crystal & space group & case & functional & result & experiment \\
\hline
La3Ge & Pm-3m & - & DFT-r2SCAN & average volume per atom 29.2 Å³/atom & - \\
VBaKO$_4$ & Pnma & - & r²SCAN, of the electrons alone, at long wavelengths & n 1.787; birefringence 0.039 & - \\
BaPb3 & Pm-3m & - & DFT-PBE & calculated energy band gap 0.00 eV & BaPb3 (R-3m): band gap = 0 eV (a metal, no gap) \\
alpha-lead tin fluoride & - & - & r²SCAN+rVV10 & mass density 7.12 g/cm³; E$_{hull}$ (compound itself excluded from the hull) -12 meV atom⁻¹; energy of cohesion 4.21 eV/atom & density = 6.57 g/cm³ (tetragonal, X-ray density) \\
YLuB$_4$ & P6/mmm & - & r²SCAN, from the Fermi surface & average plasma frequency 5.34 eV & - \\
SnAs$_2$S & Pmn2$_1$ & gap: HSE06, wavelength: 589, thickness: 500 & r²SCAN+rVV10 with independent particles and HSE06's gap, at long wavelengths & zero-frequency IPA refractive index n(0) 3.74; zero-frequency birefringence at the independent-particle level 0.315 & - \\
CdK$_2$I$_2$F$_2$ & I4/mmm & - & r²SCAN+rVV10 & static dielectric constant κ 7.4 & - \\
scandium oxide & R$\bar{3}$c & - & DFT-r2SCAN & mass density 3.92 g/cm³; energy of cohesion 7.14 eV/atom & Sc2O3 (D5_3, Ia-3): density = 3.89 g/cm³; Sc2O3 (Ia-3): cohesive energy = 7.07 eV per atom (heats of formation) \\
NaTiO(PO4) & Cc & - & PBE0 & average volume per atom 11.3 Å³/atom & - \\
BaPb3Sn2 & P-3m1 & - & DFT-r2SCAN & formation energy per atom -0.31 eV/atom & - \\
SrCO3 & R3m & - & DFT-r2SCAN & average volume per atom 12.8 Å³/atom & SrCO3 (Pnma): volume = 12.95 Å³/atom (diffraction) \\
Hf$_3$BaS$_6$ & C2/m & wavelength: 633, thickness: 10 & PBEsol, for the best-conducting or the mean polarisation & lowest plasmon excitation energy (polarization-averaged or polarized along the best-conducting direction) 1.52 eV & - \\
MoW$_3$Se$_4$S$_4$ & P$\bar{6}$m2 & - & r²SCAN+D4 & DOS effective mass of electrons m$_{de}$ 1.52 m_0; minimum CB to CB+1 separation ΔE$_{min}$ around the CBM 0.00 eV; lightest principal electron mass 0.29 m_0; energy separation to the next conduction band at the CBM 0.00 eV; m*$_{DOS}$,h 0.86 m_0; smallest energy separation to the next band among states near the valence band maximum 0.06 eV & - \\
MoMnN$_2$ & P6$_3$/mmc & - & DFT-r2SCAN & total magnetic moment per atom 0.00 μB/atom & - \\
SnSrN$_2$ & P6$_3$/mmc & - & DFT-r2SCAN & total magnetic moment per atom 0.00 μB/atom & - \\
TiZr$_{11}$O$_{24}$ & P1 & - & DFT-r2SCAN & max. thickness-shear k² 3.7 %; largest thin-film transverse piezoelectric coefficient e31,f 2.30 C/m²; (e$_{31}$,f²/ε)_max 19.0 GPa & - \\